First-principles data

## ordered Ga0.6Al0.4P0.4Sb0.6(010) surface in Cm, No. 8, t_film = 8.3 Å
PET-OMat-S (machine-learned potential) results
surface energy: 0.54 J/m2

## HfZrMo in I4mm, (100) surface, 5.0 Å film
r2SCAN results
density of states within about 0.2 eV of the Fermi level: 1.241 states/eV per atom

## Mn2GeI6 in P-31m, No. 162, ultrathin sheet, 1 ML
HSEsol results
remark: not the ground state
magnetic moment: 1.11 μB/atom

## MoZnO<sub>4</sub>, B on the Zn site in a sheet, 1 of 6 replaced
HSE06 results
computed widest gap near the Fermi level: 2.743 eV
computed gap between filled and empty levels: 1.348 eV
net spin moment of the cell: 1 μB
largest spin moment on one atom: 0.502 μB

## Sc2MnPt9 in P4/mmm
r2SCAN results
density of states within about 0.4 eV of the Fermi level: 0.680 states/eV per atom
spin polarisation near the Fermi level: 9.02 %
largest spin moment on one atom: 4.212 μB

## SnGe2 in I-4m2, No. 119, Ge-site Sb (Sb_Ge) (next to 4 Sn), sublattice concentration 1/20
r2SCAN results
substitution energy: 0.46 eV

## Fe2NiTe2, Fe-site Ga (Ga_Fe) in a sheet, sublattice concentration 1/8
r2SCAN results
density of states within about 0.4 eV of the Fermi level: 0.493 states/eV per atom
spin polarisation near the Fermi level: -22.38 %
largest spin moment on one atom: 3.205 μB

## B20 ruthenium monosilicide, Ru-site Os (Os_Ru), sublattice concentration 1/16
HSE06 results
computed widest gap near the Fermi level: 0.741 eV
computed gap between filled and empty levels: 0.741 eV
measured: undoped RuSi (P213): band gap 0.31 eV (activated resistivity)

## Ag5Al in Pmmn, No. 59, Al-site Ge (Ge_Al), sublattice concentration 1/4
r2SCAN results
mean distance from the doped site to its 12 nearest neighbours: 2.899 Å
change in volume per atom: 0.670 %

## BaSI(010) surface in C2/m, No. 12, t_film = 6.4 Å
PBEsol results
surface energy: 0.24 J/m2

## Y2RhAl4Ge2(001) surface in I4/mmm, No. 139, t_film = 9.8 Å
PBEsol results
work function: 2.82 eV

## HgTlCl(100) surface in P4/nmm, No. 129, t_film = 8.7 Å
TASK results
electron affinity: 2.60 eV

## Ti4Mo3(0001) surface in R-3m, No. 166, t_film = 12.8 Å
r2SCAN+SOC results
remark: doubtful: it includes the strain energy of another functional's geometry
surface energy: 2.81 J/m2

## Zr4Zn2In5 in P2/m, No. 10
PBEsol results
density of states within about 0.4 eV of the Fermi level: 0.475 states/eV per atom

## CaTi3Bi4 in Fmmm, No. 69, Ti-site Ta (Ta_Ti) (site 2 of 2), sublattice concentration 1/12
LDA results
density of states within about 0.4 eV of the Fermi level: 0.531 states/eV per atom

## Ti2MnPd3Cd2 in Fmmm, No. 69
PBEsol+DMFT results
largest lasting moment of a d shell in the paramagnet: 1.728 μB
largest instantaneous moment of a d shell: 2.638 μB
mass enhancement of the quasiparticles: 1.953